DFT results

Crystal & Symmetry & System & experiment & Theory & Remark & Result \\
\hline
α-manganous sulfate & - & [010], [100] shear strain component = +1.5% & unstrained MnSO4 (Cmcm): ordered moment = 4.8 μB (for Mn, 4.2 K, neutron powder diffraction) & mBJ & - & largest single-site spin moment (m$_{max}$) 4.628 μ_B \\
MnLi$_{2}$Cl$_{4}$ & I$\bar{4}$, #82 & parallel spins & - & PBEsol & - & largest single-site spin moment (m$_{max}$) 4.336 μ_B \\
SrMnIn3 & Pm-3m & +2% uniaxial strain along [001] & - & HSE06 & - & largest single-site spin moment (m$_{max}$) 3.747 μ_B \\
holmium polonide & I4/mmm, #139 & (001) plane strained biaxially by +1% & - & PBEsol & - & largest single-site spin moment (m$_{max}$) 3.327 μ_B \\
TaTiRuO$_{6}$ & P4$_{2}$nm, #102 & -1.5% equibiaxial strain in (001), other strain components zero & - & HSE06 & - & largest single-site spin moment (m$_{max}$) 0.846 μ_B \\
rutile vanadium(IV) oxide & P4$_{2}$/mnm, #136 & [001], [100] shear strain component = +4.5% & - & PBEsol+U & doubtful: the cells may be in different spin or electronic states, so their differences needn't come from the stated change & largest single-site spin moment (m$_{max}$) 0.925 μ_B; total energy per atom referenced to zero strain -8.342 meV per atom \\
CrCs$_{4}$Se$_{4}$ & I$\bar{4}$2m, #121 & cell parameters taken from Cs$_{4}$CrTe$_{4}$ & - & optB88-vdW & - & largest single-site spin moment (m$_{max}$) 1.970 μ_B \\
MnRb$_{2}$Br$_{4}$ & Fmmm, #69 & uniaxial strain ε = -1% along [001] & - & optPBE-vdW & - & largest single-site spin moment (m$_{max}$) 4.319 μ_B \\
VNaAgF$_{6}$ & F$\bar{4}$3m, #216 & - & - & LDA+U & - & largest single-site spin moment (m$_{max}$) 1.062 μ_B \\
VTe & Cmcm & -2% biaxial strain in the (001) plane & - & PBEsol+SOC & - & largest single-site spin moment (m$_{max}$) 2.035 μ_B; largest single-atom μ$_{orb}$ (magnitude) 0.006 μ_B \\
CuAu-I-type MnPt & - & (100) plane strained biaxially by +3% & unstrained MnPt (tetragonal, P4/mmm): ordered moment = 4.3 μB (for Mn, 290 K) & MS-PBEl & - & largest single-site spin moment (m$_{max}$) 3.890 μ_B \\
MnNa$_{2}$F$_{6}$ & P$\bar{3}$1m, #162 & ferromagnetically ordered & - & LDA & - & largest single-site spin moment (m$_{max}$) 2.818 μ_B \\